DFT results

formula  space group  theory  result  experiment
In₂BP₃  I4̄m2  rev-vdW-DF2  elastic constant C33 145.5 GPa; elastic constant C44 41.46 GPa; Poisson's ratio (Hill average) 0.295; Vickers hardness (empirical estimate) 5.603 GPa; longitudinal speed of sound in a polycrystal 5.359 km/s; transverse speed of sound in a polycrystal 2.892 km/s  -
Lu3HfPd4  Cm  DFT (PBEsol)  formation energy -0.84 eV/atom  -
trizinc dinitride  P6₃/mmc  HSE06 hybrid DFT  calculated smallest direct gap 0.571 eV  Zn3N2 (Ia-3): band gap 0.99 eV (film, optical gaps extrapolated to remove the Moss-Burstein shift)
BaCdGa2Al  I-4m2  HSE06 hybrid DFT  bulk modulus 51 GPa  -